| formula | symmetry | system | method | remark | result | measured |
|---|---|---|---|---|---|---|
| GaNbO$_4$ | Pnc2, No. 30 | - | r2SCAN | - | bulk modulus 200 GPa | - |
| cubic SrLaMn2O6 | Fm-3m, no. 225 | - | r2SCAN | - | largest atomic moment 2.96 μB; magnetisation 0.72 T; size of the spin polarisation at Fermi level 100 %; lead of parallel spins over the best other order 18 meV per magnetic atom | - |
| Mn$_5$S$_8$ | P$\bar{3}$m1, No. 164 | - | r2SCAN | - | net moment 1.0 μB per atom | - |
| Na$_4$In$_3$I$_{13}$ | P$\bar{4}$3m, No. 215 | - | PBE | - | net moment 0.0 μB per atom | - |
| Ta$_3$O$_7$F | Cmmm, No. 65 | - | r2SCAN | - | theoretical band gap 2.8 eV | - |
| Ti4Mn4H | P4/mmm | no spin | r2SCAN | - | energy of formation -0.1 eV per atom | - |
| ScCrN2 | R-3m | - | r2SCAN | - | energy of formation -1.5 eV per atom | - |
| Rb2LiAlF6 | P4/mmm | - | r2SCAN0 | - | theoretical band gap 8.7 eV | - |
| La2NiO4 | Cmce | - | r2SCAN+U | - | volume 14 Å³ per atom | volume = 13.44 Å³/atom (diffraction) |
| TbCoGa | Pnma | - | PBE | 4f moments left out | net moment 0.0 μB per atom | - |
| pseudo-hollandite RbCr$_5$Se$_8$ | - | - | r2SCAN fit to orders | - | magnon bandwidth by the fit to orders 79 meV; Curie-Weiss temperature by the fit to orders 257 K; spin-wave stiffness by the fit to orders 75 meV Å² | - |
| SrNi$_{12}$B$_6$ | R$\bar{3}$m, No. 166 | - | PBEsol+DMFT at 600 K with a fixed double counting | - | magnetic ions' share of the states at the poorer edge of the gap by DMFT, taken as 0 if there is no gap or a wide band sets it 0.0 % | - |
| LiAlSiSe$_4$ | I$\bar{4}$, No. 82 | - | r2SCAN+rVV10 | - | density 3.79 g/cm³; energy above competing phases 11 meV/atom; cohesive energy 3.92 eV/atom | - |
| Cs4Co3O8 | P-4 | - | r2SCAN+U | - | volume 20 Å³ per atom | - |
| Rb$_3$PbCr$_2$O$_4$ | P1, No. 1 | - | r2SCAN+rVV10 | - | energy of formation -1.7 eV per atom | - |
| MgMnAl$_2$O$_6$ | R3, No. 146 | - | r2SCAN | - | volume 9 Å³ per atom | - |
| Ni$_2$CdB$_2$ | Cmmm, No. 65 | - | r2SCAN | - | net moment 0.0 μB per atom | - |
| Co$_2$TiSi | Fm$\bar{3}$m, No. 225 | - | r2SCAN | - | shear modulus 117 GPa; Young's modulus 298 GPa | - |
| N2S5O4I4 | C2 | - | r2SCAN+D3 | - | net moment 0.0 μB per atom | - |
| Tl$_3$W$_2$Br$_9$ | Cm, No. 8 | - | r2SCAN+rVV10 | - | theoretical band gap 1.7 eV | - |
| SrCaNp2O8 | C2/m | - | r2SCAN | - | volume 13 Å³ per atom | - |
| HgAu$_2$O$_2$ | P4$_1$2$_1$2, No. 92 | - | r2SCAN+D4 | - | theoretical band gap 0.0 eV | - |
| Ba$_2$ZrTeO$_6$ | R$\bar{3}$, No. 148 | - | r2SCAN | - | net moment 0.0 μB per atom | - |
| Li$_2$MnAgP$_2$ | I$\bar{4}$2d, No. 122 | transition: Curie | r2SCAN linear response | - | mean-field Curie temperature by linear response 573 K; Curie-Weiss temperature by linear response 573 K; magnon bandwidth by linear response 115 meV | - |